According to r2SCAN meta-GGA, cesium vanadium iodide (CsVI₃) (P6₃/mmc) (AFM stacking of FM (0001) layers) has a crystal density of 4.679 g/cc and a mean distance to the closest neighbouring atom of 3.112 Å. At the r2SCAN meta-GGA level, NbSi2C3 (I-4m2) (-3% uniaxial strain along [001]) shows a computed band gap of 0.00 eV. According to PBE0, A-type Y₂O₃ (P3̄m1) (at 10 gigapascals) has a computed Eg^dir of 7.105 eV. In experiments on Y2O3 (cubic, Ia-3) at ambient pressure, the band gap is 5.6 eV. At the r²SCAN+D3(BJ) level, PbGe₅C₆ (P3m1) (at the lattice parameters of PbSi₅C₆) shows a harmonic average of the effective mass of holes over crystal directions of 0.541 m0. According to PW91, strontium titanium iridium sulfide (Sr₂TiIrS₆) (I4/m) has an enthalpy of formation of -1.33 eV/atom. At the DFT (PBEsol) level, nickel silicide (Ni₇Si₄) (P6̄m2) ((0001) plane strained biaxially by +1%) shows a lattice strain perpendicular to the (0001) planes of -0.580 %. According to r2SCAN meta-GGA, TaSiCSn (P3m1) has an average DOS within approximately ±0.4 eV of the Fermi level of 0.616 states/eV per atom. According to r2SCAN meta-GGA, GaAlNP (R3m) has a lowest optical-branch frequency at the BZ center (negative for an imaginary mode) of 132.7 cm^-1. At the DFT (PBE) level, Cu3Au-type Ni₃Mn shows a magnetic moment per atom of 1.13 Bohr magnetons per atom. In the lab, it shows a saturation moment per atom of 1.1 μB (Cu3Au type, 0 K, ordered). At the SevenNet-0 (machine-learned potential) level, PdIrGeSi (Pm) (remark: without LO-TO splitting) shows a maximum zone-center phonon frequency (no LO-TO splitting) of 350 cm^-1. At the PET-OMat-S (machine-learned potential) level, Ag3Au3GaSb (R3m) shows a lowest optical-branch frequency at the BZ center (negative for an imaginary mode) of 16.40 cm^-1. At the GLLB-SC level, TiSi2O6 (C2) (-3% biaxial strain in the (001) plane, other dimensions held) shows a computed Eg^dir of 6.881 eV. At the DFT (PBEsol) level, molybdenum nitride (MoN) (P6₃/mmc) (uniaxial [0001] strain of -4.5%) shows an average DOS within approximately ±0.2 eV of the Fermi level of 0.398 states/eV per atom. According to SevenNet-0 (machine-learned potential), ScIn4GaN6 (P3m1) has an enthalpy of formation of -0.30 eV/atom. According to PBE+D3(BJ), ordered InSe₀.₅S₀.₅ (P6̄m2) (ordering with P6̄m2 symmetry, 33% of pairs unlike) has a mean atomic volume of 27.9 Å^3/atom. At the PET-OMAD-S (machine-learned potential) level, Zr3TiSi4 (Pm) shows a lowest optical-branch frequency at the BZ center (negative for an imaginary mode) of 145.8 cm^-1. At the r²SCAN+rVV10 level, nickel bismuth tin oxide (NiBi₂SnO₆) (Cm) (remark: not the ground state; doubtful: it includes the strain energy of another functional's geometry) shows an enthalpy of formation of -1.41 eV/atom. According to DFT (PBE), hafnium vanadium nitride (HfVN₂) (P4/mmm) (at the lattice parameters of HfNbN₂) has an average DOS within approximately ±0.2 eV of the Fermi level of 0.716 states/eV per atom, a Fermi-surface average of vF of 3.504 10⁵ m/s, a spin polarisation of the electronic states near the Fermi level of 52.40 % and a maximum local spin moment of 1.397 μ_B. At the PET-MAD-S 1.6 (machine-learned potential) level, GaAlBP3 (P3m1) shows an elastic stiffness coefficient c44 of 60.46 GPa. At the PET-OMat-S (machine-learned potential) level, MgZn₅Se₃Te₃ (P3m1) shows an enthalpy of formation of -0.65 eV/atom. At the rev-vdW-DF2 level, MoVSe4 (P-6m2) (-2.25% biaxial strain in the (0001) plane) shows a mean atomic volume of 19.6 Å^3/atom. At the PET-OMat-S+D3(BJ) (machine-learned potential) level, gamma-In2S3 (P-3m1) (+1% biaxial strain in the (0001) plane) shows a mean atomic volume of 22.5 Å^3/atom. Experiment gives unstrained In2S3 (R-3c) a volume of 21.83 Å³/atom (diffraction). At the DFT-LDA level, GaBP₂ (P6̄m2) shows an enthalpy of formation of 0.58 eV/atom. According to rev-vdW-DF2, MgGeO₂ (P4/nmm) has an electron effective mass of 0.44 m0.